First-principles data

[LDA] Re1 S1 Te3 W1 (space group P3m1): DOS within ~0.2 eV of E_F = 0.552 states/eV per atom
[rev-vdW-DF2] TiPtS4 (titanium platinum sulfide) (space group P2/m), lattice parameters set to CrPtS4 values (remark: doubtful): DOS within ~0.2 eV of E_F = 0.200 states/eV per atom
[r2SCAN] WC-type TaAs: DOS within ~0.2 eV of E_F = 0.133 states/eV per atom
[r2SCAN] RuTiCN (space group P63mc), at 6 GPa: DOS within ~0.2 eV of E_F = 0.417 states/eV per atom
[PBEsol] Ti-Ta-Al compound TiTaAl2 (space group Pmmm), at a pressure of 1.5 GPa: DOS within ~0.2 eV of E_F = 0.646 states/eV per atom, average band velocity magnitude at E_F = 4.128 10⁵ m/s
[PBE] PtPd2NiSi2 (space group P3m1): DOS within ~0.2 eV of E_F = 0.352 states/eV per atom
[PBE] Be4CuAl (space group F-43m), -4.5% biaxial strain in the (110) plane: DOS within ~0.2 eV of E_F = 0.149 states/eV per atom, average in-plane stress (tensile positive) = -16.45 GPa
[r2SCAN] CuSnO2 (copper tin oxide) (space group P4mm): DOS within ~0.2 eV of E_F = 0.349 states/eV per atom, average band velocity magnitude at E_F = 3.901 10⁵ m/s
[PBE] Ag-Cu-Sn compound Ag2CuSn (space group Pmn21), at a pressure of 8 GPa: DOS within ~0.2 eV of E_F = 0.247 states/eV per atom
[GFN1-xTB (tight binding)] Ge7 Sn1 (space group Amm2): DOS within ~0.2 eV of E_F = 0.029 states/eV per atom
[PBE] Co-Ti-Al compound Co4TiAl3 (space group Im-3m): DOS within ~0.2 eV of E_F = 0.518 states/eV per atom, near-E_F spin polarization = 52.42 %, maximum atom-resolved spin moment = 0.281 Bohr magnetons
[PBE+rVV10L] C1 Li6 Te1 (space group P-6m2): DOS within ~0.2 eV of E_F = 0.106 states/eV per atom
[r2SCAN] BiVTe4 (bismuth vanadium telluride) (space group P-6m2): DOS within ~0.2 eV of E_F = 0.464 states/eV per atom, near-E_F spin polarization = 21.35 %, maximum atom-resolved spin moment = 1.346 Bohr magnetons
[PBE+SOC] B1 CdTe, lattice parameters set to HgTe values: DOS within ~0.2 eV of E_F = 0.432 states/eV per atom, average band velocity magnitude at E_F = 4.847 10⁵ m/s
[LDA] Nb-Rh-Co compound NbRhCo2 (space group P4/mmm): DOS within ~0.2 eV of E_F = 0.838 states/eV per atom, average band velocity magnitude at E_F = 3.217 10⁵ m/s
[optB88-vdW] AuGaH4 (space group Cmmm): DOS within ~0.2 eV of E_F = 0.006 states/eV per atom
[PBEsol] Co-Au-Ga-Al compound CoAuGa2Al2 (space group R-3m): DOS within ~0.2 eV of E_F = 0.509 states/eV per atom
[r2SCAN] Fe-Co-Pt compound Fe4CoPt3 (space group I4/mmm), +1.2% (001) biaxial strain: DOS within ~0.2 eV of E_F = 0.837 states/eV per atom, near-E_F spin polarization = -68.65 %, maximum atom-resolved spin moment = 3.203 Bohr magnetons
[r²SCAN+rVV10] CuO (space group P42/mmc): DOS within ~0.2 eV of E_F = 0.553 states/eV per atom, average band velocity magnitude at E_F = 2.969 10⁵ m/s
[PBEsol] Co-Sn compound Co3Sn2 (space group R-3m), +1.5% (0001) biaxial strain: DOS within ~0.2 eV of E_F = 1.197 states/eV per atom, near-E_F spin polarization = -47.28 %, maximum atom-resolved spin moment = 0.448 Bohr magnetons, strain energy E_s = 6.362 meV atom⁻¹, average in-plane stress (tensile positive) = 4.636 GPa
[PBEsol] face-centered cubic Au: DOS within ~0.2 eV of E_F = 0.283 states/eV per atom, average band velocity magnitude at E_F = 13.38 10⁵ m/s, shear modulus (VRH average) = 24.59 GPa, E_VRH = 70.51 GPa, elastic constant C11 = 195.1 GPa, elastic constant C12 = 168.0 GPa; vs lab value: shear modulus = 28 GPa (fcc, polycrystal), Young's modulus = 78 GPa (fcc), C11 = 192.5 GPa (single crystal, 300 K), C12 = 157 GPa (fcc, single crystal, 298 K)
[r2SCAN] Ge2 Si2 Ti1 W1 (space group C2): DOS within ~0.2 eV of E_F = 0.309 states/eV per atom
[LAK] Pd-Ni compound PdNi (space group R-3m): DOS within ~0.2 eV of E_F = 0.364 states/eV per atom, average band velocity magnitude at E_F = 6.649 10⁵ m/s, near-E_F spin polarization = -30.28 %, maximum atom-resolved spin moment = 1.079 Bohr magnetons
[PBEsol] HfW (space group Pm-3m): DOS within ~0.2 eV of E_F = 1.523 states/eV per atom, average band velocity magnitude at E_F = 5.152 10⁵ m/s
[WC] Ti-W-Rh compound TiWRh2 (space group P4/mmm): DOS within ~0.2 eV of E_F = 0.900 states/eV per atom, average band velocity magnitude at E_F = 4.071 10⁵ m/s
[PBEsol] CuZr (space group Pm-3m): DOS within ~0.2 eV of E_F = 1.365 states/eV per atom, average band velocity magnitude at E_F = 2.975 10⁵ m/s
[PBE] LaTi2RuO6 (space group Cm): DOS within ~0.2 eV of E_F = 0.229 states/eV per atom, near-E_F spin polarization = -99.52 %, maximum atom-resolved spin moment = 2.635 Bohr magnetons
[r2SCAN] InLiO (indium lithium oxide) (space group P4/mmm): DOS within ~0.2 eV of E_F = 0.124 states/eV per atom
[PBE] Pt3NiSi4 (platinum nickel silicide) (space group Pm), +2% biaxial strain parallel to (010), zero out-of-plane strain: DOS within ~0.2 eV of E_F = 0.303 states/eV per atom, average in-plane stress (tensile positive) = 6.787 GPa
[PBE+rVV10L] AuGaS2 (gold gallium sulfide) (space group P-6m2): DOS within ~0.2 eV of E_F = 0.283 states/eV per atom
[r2SCAN] cubic double perovskite La2MnCoO6 (space group Fm-3m): DOS within ~0.2 eV of E_F = 0.458 states/eV per atom, near-E_F spin polarization = -99.93 %, maximum atom-resolved spin moment = 2.985 Bohr magnetons
[PBE] NiAs-type AlAs: DOS within ~0.2 eV of E_F = 0.198 states/eV per atom, average band velocity magnitude at E_F = 6.725 10⁵ m/s